Calculated properties

[r2SCAN] Co1 Te2 Th3 (space group C2/m): atomic volume = 30 Å³/atom
[r²SCAN+rVV10] Be1 Ge1 N2 (space group Pna21): atomic volume = 9 Å³/atom
[r²SCAN+rVV10] BaLa2MgO5 (space group Immm): atomic volume = 15 Å³/atom
[r2SCAN] Fe1 N2 Zr4 (space group Cmcm): atomic volume = 15 Å³/atom
[r²SCAN+rVV10] Ba1 Bi1 Pt1 (space group P-6m2): atomic volume = 31 Å³/atom
[r2SCAN] B8 O24 P1 Sb7 Sr24 (space group P-3m1): atomic volume = 21 Å³/atom
[r²SCAN+rVV10] F6 Hg1 Mg2 (space group P42/mnm): atomic volume = 12 Å³/atom
[r²SCAN+rVV10] Ag1 As1 Ge1 Se1 (space group R3m): atomic volume = 24 Å³/atom
[rev-vdW-DF2] germanium disulfide (space group P21/c): atomic volume = 24 Å³/atom [measured: GeS2 (I-42d): volume 22.88 Å³/atom (diffraction)]
[r²SCAN+U] Co1 F3 H1 (space group P21/c): atomic volume = 11 Å³/atom
[r2SCAN] Na3SiO3(NH2) (space group P-1): atomic volume = 11 Å³/atom
[r2SCAN] sodium zinc orthosilicate (space group Pc): atomic volume = 12 Å³/atom [measured: volume 12.51 Å³/atom (diffraction)]